DFT results

monoclinic RbKAu6S4 (Cm), -1.5% axial strain in the [001] direction
functional: DFT (PBE)
volume: 29.0 Å³/atom

monoclinic In3GaAl2Sb6 (Cm), +2.4% axial strain in the [100] direction
functional: DFT (PBEsol)
volume: 32.2 Å³/atom

tetragonal NbNiAl2 (I-4m2)
functional: r2SCAN meta-GGA
volume: 14.6 Å³/atom

CsCl-type PdMn
functional: MACE-MPA-0 (machine-learned potential)
remark: not the ground state
volume: 15.2 Å³/atom
experiment: volume 15.63 Å³/atom (diffraction)

rhombohedral InBGaAl2As5 (R3m)
functional: r2SCAN meta-GGA
volume: 22.1 Å³/atom

cubic AgIn (Pm-3m)
functional: MACE-MPA-0 (machine-learned potential)
volume: 21.3 Å³/atom

monoclinic SnSi2O6 (C2), under an applied pressure of 3 GPa
functional: r2SCAN meta-GGA
volume: 13.0 Å³/atom

monoclinic ScTaO4 (Pc)
functional: SevenNet-l3i5 (machine-learned potential)
volume: 11.3 Å³/atom

tetragonal La2AuCoSb4 (P-4m2)
functional: DFT-LDA
volume: 24.0 Å³/atom

tetragonal Mn3S2Se (I-4m2), spins antiparallel between neighbouring (100) planes
functional: DFT (PBEsol)
volume: 20.4 Å³/atom

orthorhombic ZrSi2CGe2 (Imm2)
functional: DFT (PBE)
volume: 19.1 Å³/atom

Hf4AuCu (C2/m), -1% biaxial strain in the (001) plane
functional: DFT (PBE)
volume: 19.5 Å³/atom

orthorhombic SrTiO3 (Amm2), +3% axial strain in the [001] direction
functional: PET-MAD-S 1.6 (machine-learned potential)
volume: 12.2 Å³/atom
experiment: unstrained SrTiO3 (Pm-3m): volume 11.85 Å³/atom (diffraction)

rhombohedral SnScAlO4 (R3m), under an applied pressure of 4 GPa
functional: MACE-MPA-0 (machine-learned potential)
volume: 12.2 Å³/atom

tetragonal Ti2PdZn (P4/mmm)
functional: DFT (PBEsol)
volume: 15.1 Å³/atom

cubic SnSiO4 (F-43m)
functional: DFT (PBEsol)
volume: 22.4 Å³/atom

27R-SiC
functional: MACE-MPA-0 (machine-learned potential)
volume: 10.6 Å³/atom
experiment: volume 10.34 Å³/atom (27-layer polytype, diffraction)

monoclinic Rb2Mn2O3F2 (C2/m)
functional: PBE+U
volume: 19.9 Å³/atom

monoclinic MnFeNi (Cm), +1.5% axial strain in the [010] direction
functional: DFT (PBE)
volume: 11.1 Å³/atom

Li2MnV3O8 (R3m), at 2 GPa, started as R3m
functional: DFT (PBE)
volume: 10.1 Å³/atom

Mo2S3Se (P3m1), +1.2% uniaxial strain along [1-100]
functional: PBE+D3(BJ)
volume: 18.0 Å³/atom

monoclinic HfZr3N4 (C2/m)
functional: PET-MAD-S 1.6 (machine-learned potential)
volume: 12.0 Å³/atom

orthorhombic TiCoCuAl (Pmmm)
functional: revPBE
volume: 13.4 Å³/atom

W3MoO12 (P4mm), at 16 GPa
functional: DFT (PBEsol)
volume: 12.8 Å³/atom

InBN2 (R3m)
functional: rev-vdW-DF2
volume: 10.8 Å³/atom

wurtzite CdO (P63mc)
functional: MACE-MPA-0 (machine-learned potential)
volume: 17.0 Å³/atom
experiment: CdO (Fm-3m): volume 12.94 Å³/atom (diffraction)

monoclinic Sc2InAlN4 (C2/m), +2.4% axial strain in the [100] direction
functional: DFT (PBE)
volume: 11.3 Å³/atom

C15 TaV2 (Fd-3m), +2% uniaxial strain along [001]
functional: r2SCAN meta-GGA
volume: 15.0 Å³/atom
experiment: unstrained TaV2 (Fd-3m): volume 15.29 Å³/atom (diffraction)

tetragonal BaSrHf2O6 (I-42m)
functional: SevenNet-0 (machine-learned potential)
volume: 14.4 Å³/atom

orthorhombic TiWO5 (Pmn21), under an applied pressure of 5 GPa
functional: DFT (PBEsol)
volume: 12.7 Å³/atom

monoclinic NbMoPt4Si6 (Pm), -1.5% axial strain in the [010] direction
functional: DFT (PBEsol)
volume: 14.7 Å³/atom

wurtzite GaP (P63mc)
functional: DFT (PBE)
volume: 20.9 Å³/atom
experiment: GaP (F-43m): volume 20.24 Å³/atom (diffraction)